{"compound": "BN", "space_group": "P-6m2", "system": "sheet, 1 layer", "method": "r²SCAN+rVV10", "hole conductivity effective mass (directional harmonic mean) [mₑ]": 0.652}
{"compound": "ScGe2SbTe5", "space_group": "P3m1", "system": "point defect Sn(Sb), 1 in every 4 substituted", "method": "MACE-MPA-0 (machine-learned potential)", "remark": "doubtful: it includes the strain energy of another functional's geometry", "substitutional energy [eV]": -0.47}
{"compound": "2H-CuInO2", "space_group": "P6_3/mmc", "system": "point defect V(Cu)[0], 32-site supercell", "method": "DFT (PBE)", "average nearest-neighbor outward relaxation at the defect site [angstrom]": 0.084, "largest displacement magnitude among host-lattice atoms [angstrom]": 0.125}
{"compound": "GeSe2", "space_group": "I-42d", "system": "(110) face, film 8.6 angstroms in thickness", "method": "DFT (PBE)", "VBM depth below vacuum [eV]": 6.11}
{"compound": "HfO2", "space_group": "P4_2/nmc", "system": "(100) face, film 5.3 angstroms in thickness", "method": "HSE06@PBE", "computed electronic band gap [eV]": 4.13, "experiment": "bulk HfO2 (phase not stated): band gap 5.8 eV"}
{"compound": "Fe2InSb", "space_group": "P2_1", "method": "DFT (PBE)", "magnetic moment [μB/atom]": 0.76}
{"compound": "O3-type NaCrO2", "system": "point defect V(Na)[0], 28-atom simulation cell, with respect to the elemental phases", "method": "DFT (r2SCAN)", "remark": "not the ground state; doubtful", "formation energy E_f [eV]": 2.57}
{"compound": "FeGa3", "space_group": "P4_2/mnm", "method": "SCAN", "remark": "doubtful: it includes the strain energy of another functional's geometry", "E_f [eV/atom]": -0.19, "experiment": "formation enthalpy -99.2 kJ/mol, or -0.257 eV/atom (powder, 298 K, direct synthesis calorimetry)"}
{"compound": "BaPtSi3", "space_group": "I4mm", "system": "point defect V(Ba)[0], 25-atom simulation cell, with respect to the elemental phases", "method": "DFT (r2SCAN)", "formation energy E_f [eV]": 3.56}
{"compound": "ScAlO3", "space_group": "C2/m", "system": "(001) face, film 6.4 angstroms in thickness", "method": "DFT-LDA", "electron affinity [eV]": 2.92}
{"compound": "NbMoB4", "space_group": "Immm", "method": "DFT (PBE)", "remark": "doubtful: it includes the strain energy of another functional's geometry", "E_f [eV/atom]": -0.54}
{"compound": "GaIn5N6", "space_group": "P3m1", "system": "point defect In(i)[0], 36-atom simulation cell, with respect to the elemental phases", "method": "revPBE+D3(BJ)", "remark": "doubtful: it includes the strain energy of another functional's geometry", "formation energy E_f [eV]": 3.73}
{"compound": "Li3Bi", "space_group": "P6_3/mmc", "system": "point defect V(Li)[0] (11-fold site), Li-rich limit, 24-atom supercell", "method": "DFT (PBEsol)", "formation energy E_f [eV]": 1.44}
{"compound": "rutile WO2", "system": "(001) face, film 6.7 angstroms in thickness", "method": "PET-OMAD-S (machine-learned potential)", "specific surface energy [J m-2]": 1.80}
{"compound": "fcc Rh", "system": "(111) face, film 8.7 angstroms in thickness", "method": "SCAN", "DOS(EF) [states/eV per atom]": 1.310}
{"compound": "Ge3SSeTe", "space_group": "P3m1", "system": "(11-20) surface, 7.9 Å film", "method": "DFT (PBEsol)", "VBM depth below vacuum [eV]": 4.77}
{"compound": "Si3Ge2Sn", "space_group": "P3m1", "system": "point defect Sb(Sn), 1 in every 4 substituted", "method": "DFT (r2SCAN)", "lattice parameter a [angstrom]": 4.043, "cell parameter along the c axis [angstrom]": 9.857, "average distance from the dopant site to its 4 nearest neighbors [angstrom]": 2.608, "ΔV/V (per-atom volumes) [%]": 0.226}
{"compound": "Ni3Te2", "space_group": "P2_1/m", "system": "(010) face, film 3.7 angstroms in thickness", "method": "DFT (PBEsol)", "mean nearest-neighbor separation [angstrom]": 2.372, "extent of the slab's atomic coordinates along the surface normal [angstrom]": 2.916, "shortest interatomic distance d_min [angstrom]": 2.260}
{"compound": "Heusler TiAlRu2", "space_group": "Fm-3m", "system": "point defect Nb(Al), 12.5% Nb doping", "method": "DFT (r2SCAN)", "lattice parameter a [angstrom]": 6.078, "average distance from the dopant site to its 8 nearest neighbors [angstrom]": 2.632, "ΔV/V (per-atom volumes) [%]": 1.040}
{"compound": "ordered Zr0.5Ti0.5Si2", "space_group": "Amm2", "system": "point defect V(Ti)[0], 30-atom simulation cell, with respect to the elemental phases", "method": "DFT (PBEsol)", "formation energy E_f [eV]": 2.98}
{"compound": "WMo2Si6", "space_group": "C222", "method": "DFT (r2SCAN)", "lattice parameter a [angstrom]": 4.585, "unit cell dimension b [angstrom]": 7.936, "cell parameter along the c axis [angstrom]": 6.586, "theoretical density [g/cm^3]": 7.543, "mean nearest-neighbor separation [angstrom]": 2.555, "shortest interatomic distance d_min [angstrom]": 2.546}
{"compound": "In2AlPAs2", "space_group": "Cm", "system": "neutral P vacancy, 36-atom cell, from the pure elements", "method": "DFT (PBE)", "remark": "doubtful", "formation energy E_f [eV]": 2.58}
{"compound": "ordered KIn0.5Al0.5", "space_group": "I-4m2", "method": "PET-MAD-S 1.6 (machine-learned potential)", "average volume per atom [A^3/atom]": 29.8}
{"compound": "Al4C2Si", "system": "(11-20)-cut slab, film thickness ~7 Å, plane indexed on the ordered lattice", "method": "PBE+D3(BJ)", "electron affinity [eV]": 3.85}
{"compound": "ordered Ge0.5Sn0.5I2", "system": "point defect Ag(Sn) in a sheet, 25% Ag doping", "method": "DFT (PBE)", "electron work function [eV]": 5.78}
{"compound": "WC-type NbN", "space_group": "P-6m2", "system": "point defect V(Nb)[0], 36-site supercell", "method": "DFT (PBEsol)", "average nearest-neighbor outward relaxation at the defect site [angstrom]": 0.113, "largest displacement magnitude among host-lattice atoms [angstrom]": 0.160}
{"compound": "TiO", "space_group": "P-6m2", "system": "(11-20) surface, 5.6 Å film", "method": "PBEsol+U", "electron work function [eV]": 3.96, "experiment": "TiO (phase not stated): work function 4.7 eV (photoemission spectroscopy)"}
{"compound": "SiO2", "space_group": "P6322", "system": "neutral O vacancy (site 2 of 2), 36-atom cell, Si-rich", "method": "PET-OMat-S (machine-learned potential)", "formation energy E_f [eV]": 1.08}
{"compound": "NbMoN2", "space_group": "P-6m2", "system": "point defect Mn(Mo), 1 in every 9 substituted", "method": "DFT (r2SCAN)", "substitutional energy [eV]": -1.76}
{"compound": "CdHgS2", "system": "(11-20) film, about 8 Å thick, with Se for the outermost S", "method": "hybrid DFT (HSE06)", "computed minimum vertical band gap [eV]": 2.225}
{"compound": "CsInSe3", "space_group": "P21/c", "system": "(010) surface, 11.8 Å film", "method": "HSE06@PBE", "computed minimum vertical band gap [eV]": 2.582}
{"compound": "ordered GaP0.2As0.8", "space_group": "I-4", "system": "point defect Be(Ga) (next to 3 As and 1 P), 1 in every 15 substituted", "method": "DFT (PBE)", "lattice parameter a [angstrom]": 8.966, "cell parameter along the c axis [angstrom]": 5.627, "average distance from the dopant site to its 4 nearest neighbors [angstrom]": 2.272, "ΔV/V (per-atom volumes) [%]": -2.113}